First-principles data

With r²SCAN+rVV10, we obtain for La4N2TeSe2 in C2/m an E_form of -1.98 eV atom⁻¹.
With DFT-r2SCAN, we obtain for Co2FeSi in P4/mmm an E_form of -0.37 eV atom⁻¹. Measurements on Co2FeSi (Fm-3m) find a formation enthalpy of -154 kJ/mol (powder, 298 K, high-temperature direct synthesis calorimetry).